With DFT (PBEsol), we obtain for substitutional N on the S site (next to 2 Ag and 2 Ga) in AgGa2S3I (Cm) (1 of 15 replaced) (remark: doubtful: it relaxed to a cell whose proportions differ from the given one's by over 8%) a net spin magnetization integrated over the cell of 0.914 μ_B and a largest atomic spin magnetic moment of 0.214 μ_B.
With DFT (r2SCAN), we obtain for a Co4ZnGa3(110) slab (P4/mmm) (d_slab = 10.0 Å) a DOS within ~0.2 eV of EF of 0.669 states/eV per atom.
Calculations on HfTa2WC4 (Cm) with PET-OMat-S (machine-learned potential) yield an E_f of -0.55 eV per atom.
Experiment gives UCoAl (P-62m) a = 6.686, c = 3.966 Å. With DFT (PBEsol), we obtain for UCoAl (P-62m) an a-axis length of 6.441 angstrom, a lattice constant c of 3.984 angstrom, a density ρ of 11.28 g cm⁻³, an average nearest-neighbour interatomic distance of 2.587 angstrom and a shortest interatomic distance d_min of 2.506 angstrom.